[r2SCANh] ordered Ca₂AlGeAs₀.₅P₀.₅ (Pm): calculated energy gap = 0.7 eV
[MS1] HfCo₂NiGe₂ (P4̄m2), at the lattice parameters of HfPd₂NiGe₂: calculated energy gap = 0.0 eV
[r2SCAN meta-GGA] Cr7Ge (Pm-3): calculated energy gap = 0.0 eV
[r2SCAN+rVV10] Ca3CoO (Pm-3m): calculated energy gap = 0.0 eV
[HISS] MnAu₂Ag₆ (P1̄), -1% uniaxial deformation along [100]: calculated energy gap = 0.0 eV
[HSE06 hybrid DFT] MgAg₂ZrSe₄ (I4̄): calculated energy gap = 2.6 eV
[DFT (PBEsol)] Ti₅WCo₄ (P4/mmm), at p = 5 GPa: calculated energy gap = 0.0 eV
[r2SCAN0] monoclinic Cu₂SiS₃, at p = 2.5 GPa: calculated energy gap = 3.7 eV [measured: Cu2SiS3 (Cc) at ambient pressure: band gap 2.56 eV (powder)]